DFT results

Experimentally, Sc2Si2O7 (C2/m) has a thermal conductivity of 9.3 W/(m K) (polycrystal, 295 K, steady-state thermoreflectance). r2SCAN meta-GGA predicts that thortveitite (Sc2Si2O7) [C2/m] (temperature: 300) has a κL along c at 300 K (r2SCAN-BTE) of 11.28 W/(m K) and a r2SCAN lattice thermal conductivity to linear CTE ratio κL/α at 300 K of 3.85 MW/m.

Measurements on GeSe (Pnma) find a thermal conductivity of 1.57 W/(m K) (polycrystal, 94% dense, 300 K, laser flash). r²SCAN+rVV10 gives orthorhombic GeSe (temperature: 300) a κL along c at 300 K (r2SCAN-BTE) of 3.67 W/(m K).

r²SCAN+rVV10 predicts that WMoTeSe3 [Pmn21] (temperature: 300) has a κL along c at 300 K (r2SCAN-BTE) of 2.33 W/(m K).

r²SCAN+rVV10 predicts that the praseodymium platinum oxide Pr₂Pt₂O₇ [Fd3̄m, No. 227] (temperature: 300) has a κL along c at 300 K (r2SCAN-BTE) of 15.67 W/(m K).

r2SCAN meta-GGA gives Be₂GeO₄ [Pc, No. 7] (temperature: 300) a κL along c at 300 K (r2SCAN-BTE) of 57.87 W/(m K) and a r2SCAN lattice thermal conductivity to linear CTE ratio κL/α at 300 K of 12.66 MW/m.

r²SCAN+rVV10 predicts that BiGaGe₂Te₆ [R3, No. 146] (temperature: 300) has a κL along c at 300 K (r2SCAN-BTE) of 0.53 W/(m K).

When V2O5 (Pmmn) is measured, the thermal conductivity is 4.4 W/(m K) (298 K). r2SCAN meta-GGA gives ζ-V₂O₅ (temperature: 300) a κL along c at 300 K (r2SCAN-BTE) of 4.11 W/(m K).

r2SCAN meta-GGA gives BaAs₂O₆ [P3̄1m, No. 162] (temperature: 300) a κL along c at 300 K (r2SCAN-BTE) of 5.33 W/(m K).

r2SCAN meta-GGA gives the lutetium scandium carbide Lu₂Sc₂C₃ [I2₁3, No. 199] (temperature: 300) a κL along c at 300 K (r2SCAN-BTE) of 5.30 W/(m K).

r2SCAN meta-GGA gives ZnAl3SiN5 [P1] (temperature: 300, grain: 20) a κL along c at 300 K (r2SCAN-BTE) of 62.60 W/(m K).

r2SCAN meta-GGA predicts that BeAlAsTe [R3m, No. 160] (temperature: 300) has a κL along c at 300 K (r2SCAN-BTE) of 45.46 W/(m K).

r²SCAN+rVV10 predicts that ZnSb2 [P41212] (temperature: 300) has a κL along c at 300 K (r2SCAN-BTE) of 5.11 W/(m K).